compound & space group & system & functional & remark & result & observed \\
\hline
Ir5Al4Ge & No. 123 & [110] axis strained uniaxially by +2% & PBEsol & - & volume 14 Å³/atom & - \\
TaPtCu & No. 187 & - & PBEsol & - & elastic Debye temperature 311.9 K & - \\
MgYPt2 & Fm-3m & - & r2SCAN & - & density of states within about 0.2 eV of the Fermi level 0.461 states/eV per atom; mean Fermi velocity 8.010 10⁵ m/s; shear modulus (Hill average) 21.78 GPa; Young's modulus (Hill average) 61.59 GPa; elastic constant C11 139.6 GPa; elastic constant C12 108.7 GPa & - \\
SnPb2SSe2 & P-3m1 & - & HSE06 & - & calculated band gap 0.4 eV & - \\
CaF2 & Fm-3m & +0.75% uniaxial strain along [110] & r2SCAN & - & volume 13 Å³/atom & unstrained CaF2 (Fm-3m): volume = 13.59 Å³/atom (diffraction) \\
beta-lutetium disilicate & - & - & HSE06 & - & calculated smallest direct gap 6.553 eV & optical gap = 7.15 eV (10 K, exciton peak in synchrotron VUV luminescence excitation) \\
Sn3Ge3Si2 & No. 160 & - & PET-OMAD-S (machine-learned potential) & - & formation energy 0.1 eV/atom & - \\
Pb2Sn2SSe3 & No. 25 & [010] axis strained uniaxially by +1.5% & r2SCAN & - & energy relative to the unstrained cell 2.339 meV/atom; uniaxial stress, positive in tension 1.725 GPa & - \\
Heusler Co2MnSb & - & - & PET-OMat-S (machine-learned potential) & - & formation energy -0.1 eV/atom & - \\
Ba2BiNbO6 & No. 12 & - & PBEsol & - & calculated smallest direct gap 2.041 eV & Ba2BiNbO6 (double perovskite, R-3): smallest direct gap = 3.24 eV (film, UV-vis transmission and reflection) \\
zinc-blende beryllium monoxide & - & - & WC & - & calculated band gap 6.7 eV & BeO (P63mc): band gap = 10.5 eV (300 K, average over anisotropy) \\
ZrSn3S8 & No. 166 & - & r²SCAN+rVV10 & - & calculated smallest direct gap 1.067 eV & - \\
Rb2AgAlI6 & No. 225 & - & PBEsol+D3(BJ) & - & longitudinal speed of sound in a polycrystal 2.993 km/s; transverse speed of sound in a polycrystal 1.583 km/s; elastic Debye temperature 159.4 K & - \\
RuCu2Ag & No. 216 & - & HSE06 & without LO-TO splitting & highest zone-center phonon 202 cm-1 & - \\
Ca2SiO4 & P21/m & - & LDA & doubtful & hole mass (harmonic mean over directions) 2.708 m_e; shear modulus (Hill average) 39.47 GPa; Young's modulus (Hill average) 107.3 GPa; energy relative to the Pnma structure 26.90 meV/atom; Poisson's ratio (Hill average) 0.359 & Ca2SiO4 (phase not stated): Young's modulus = 140 GPa \\
Mg2Al2Te4Se & No. 164 & [1-100] axis strained uniaxially by +1% & vdW-DF2 & - & volume 32 Å³/atom & - \\